Computed values

Li2ZnSnSe4 (I-4, no. 82), ε_biax = +1% in the (001) plane / hybrid DFT (HSE06) / calculated direct band gap 2.408 eV [observed: unstrained Li2ZnSnSe4 (monoclinic, Pc): band gap 2.0 eV]
Li4AsH (I4_1/a, no. 88), -2.25% [001] uniaxial strain / HSE06@PBE / calculated direct band gap 2.079 eV
Al4P2AsSb (Pmm2, no. 25) / DFT (LDA) / calculated direct band gap 0.652 eV
SnGeSSe (Pm), -2% biaxial strain in the (001) plane / DFT-PBEsol / calculated direct band gap 0.417 eV
Cd3Zn3S5Se (P3m1, no. 156) / DFT (r2SCAN) / calculated direct band gap 1.774 eV
InAlAsSb (R3m), -1.5% uniaxial strain along [0001], other dimensions held / DFT-PBEsol (remark: doubtful: the gap is so narrow that the bands may be crossed or inverted) / calculated direct band gap 0.025 eV
AlN (Fm-3m), -0.8% biaxial strain in the (111) plane / DFT (r2SCAN) / calculated direct band gap 6.800 eV [observed: AlN (F-43m): smallest direct gap 5.93 eV (film, spectroscopic ellipsometry)]
Pb2MgSSe2 (Immm, no. 71) / r²SCAN0 / calculated direct band gap 2.499 eV
Y3Sc4InN8 (Pm, no. 6) / DFT-PBE / calculated direct band gap 0.501 eV
GeSi4C5 (I-4, no. 82) / HSE06@PBE / calculated direct band gap 3.006 eV
La2HfN2O2 (P-6m2, no. 187) / DFT-PBE / calculated direct band gap 1.492 eV
Cd2SSe (P3m1) / GW (G₀W₀@PBEsol) / calculated direct band gap 1.472 eV
HfZrTi2S8 (Pm, no. 6) / mBJ / calculated direct band gap 1.184 eV
GaAlO3 (R3c, no. 161) / GW (G₀W₀@PBE) / calculated direct band gap 5.811 eV [observed: GaAlO3 (alloy, R-3c): band gap 6.45 eV (film, XPS energy-loss onset)]
HfPt2Se6 (C2/m, no. 12) / HSE06@PBE / calculated direct band gap 1.233 eV
SiC (silicon carbide) (R-3m, no. 166), -1.6% [11-20] uniaxial strain / GFN1-xTB (tight binding) / calculated direct band gap 1.665 eV [observed: unstrained SiC (3C, F-43m): smallest direct gap 6.0 eV (298 K)]
Cu2InGaO4 (P-3m1, no. 164), using the Cu2InAlO4 cell parameters / DFT-PBEsol / calculated direct band gap 1.136 eV
Al2AsSb (R3m, no. 160) / DFT-PBE / calculated direct band gap 0.405 eV
Li2TaSbO6 (P4/m, no. 83) / HSE06@PBE / calculated direct band gap 4.201 eV
BaHgF2Cl2 (R-3m, no. 166) / DFT-PBEsol / calculated direct band gap 2.284 eV
W2MoS3Se3, sheet, +3.6% uniaxial strain in its plane, at right angles to a shortest lattice vector, other dimensions held / BLYP / calculated direct band gap 1.403 eV
Al2SbBr (Cm, no. 8) / PBE+D3(BJ) / calculated direct band gap 0.546 eV
W3MoSe5Te3 (Pm), +5.4% shear strain between [010] and [001] / DFT (LDA) / calculated direct band gap 0.790 eV
BaSr2Ti3O9 (P-3m1, no. 164), ε_biax = -1% in the (11-20) plane / hybrid DFT (HSE06) / calculated direct band gap 3.533 eV
In2GaAlO6 (Cm, no. 8) / PBE0@PBE / calculated direct band gap 4.604 eV
Ge3Si5 (Cmm2, no. 35), at 6 gigapascals / DFT-PBE / calculated direct band gap 0.329 eV
Sn4S2SeTe (Pm) / GW (G₀W₀@PBEsol) / calculated direct band gap 1.028 eV
ScGaN2 (P4/mmm, no. 123) / HSEsol / calculated direct band gap 1.133 eV
NaBiHfTiO6 (F-43m) / HSE03 / calculated direct band gap 2.351 eV
HfSSe (P3m1, no. 156), ε_biax = +1.5% in the (0001) plane / hybrid DFT (HSE06) / calculated direct band gap 2.369 eV
Sc2AlN3 (P-3m1) / PW91 / calculated direct band gap 1.876 eV
HfZrGeSiO8 (I-4, no. 82) / DFT (LDA) / calculated direct band gap 4.105 eV